At the hybrid DFT (HSE06) level, Ge₂C (space group I4̄m2, No. 119) (remark: doubtful) shows a calculated direct gap Eg,dir of 0.388 eV. According to DFT-PBEsol, SnHf2SiO8 (space group Immm) (on the lattice of SnGe2SiO8) has a calculated direct gap Eg,dir of 2.479 eV. According to GW (G₀W₀@PBE), PdTiGe (space group F4̄3m, No. 216) has a calculated direct gap Eg,dir of 1.867 eV. At the TASK level, CsRbP2F8 (space group C2) (on the lattice of CsRbAs2F8) shows a calculated direct gap Eg,dir of 6.147 eV. According to DFT-PBEsol, NaCl-type BaO (under biaxial strain of +1% in the (001) plane) has a calculated direct gap Eg,dir of 1.824 eV. When unstrained BaO (NaCl type, Fm-3m) is measured, the smallest direct gap is 3.98 eV (single crystal, 2 K, direct gap at X point). At the QSGW level, rutile GeO2 (space group P42/mnm) shows a calculated direct gap Eg,dir of 5.284 eV. Experimentally, it has a band gap of 4.6 eV (rutile, single crystal, spectroscopic ellipsometry). According to hybrid DFT (HSE06), Sr₂LiNTe (space group P4/mmm, No. 123) has a calculated direct gap Eg,dir of 0.973 eV. At the DFT (r2SCAN) level, ordered In₀.₅Al₀.₅P (space group P3m1, No. 156) (uniaxial strain ε = -0.75% along [0001]) shows a calculated direct gap Eg,dir of 2.070 eV. In experiments on In0.5Al0.5P (alloy, F-43m), the smallest direct gap is 2.61 eV (film, 6e+17 carriers per cm³, p-type cladding layer in laser structure, photoreflectance). According to hybrid DFT (HSE06), CdHg2ZnTe4 (space group P-4m2) has a calculated direct gap Eg,dir of 0.755 eV. According to HSE12, ordered Ba₀.₅Ca₀.₅O (space group P4/mmm, No. 123) has a calculated direct gap Eg,dir of 3.977 eV. According to DFT (LDA), ordered Cd₀.₇₅Zn₀.₂₅Se₀.₂₅Te₀.₇₅ (space group R3m, No. 160) has a calculated direct gap Eg,dir of 0.338 eV. According to DSH, ordered Ga₀.₅Al₀.₅BN₂ (space group Pm, No. 6) (under biaxial strain of +3% in the (010) plane) has a calculated direct gap Eg,dir of 5.297 eV. According to hybrid DFT (HSE06), HgSnS₂ (space group P3m1, No. 156) (remark: doubtful: two programs disagree under PBEsol) has a calculated direct gap Eg,dir of 1.125 eV. According to DFT (LDA), In2Ga2STe3 (space group P3m1) (-3% biaxial strain in the (0001) plane) has a calculated direct gap Eg,dir of 0.528 eV. According to GW (G₀W₀@HSE06), rock-salt MgO (uniaxially strained by +2% along [001], zero transverse strain) has a calculated direct gap Eg,dir of 7.910 eV. Measurements on unstrained MgO (rock-salt, Fm-3m) find a band gap of 7.8 eV (approximate). According to EV93, B₂NP (space group Pmn2₁, No. 31) (at p = 3 GPa) has a calculated direct gap Eg,dir of 0.877 eV.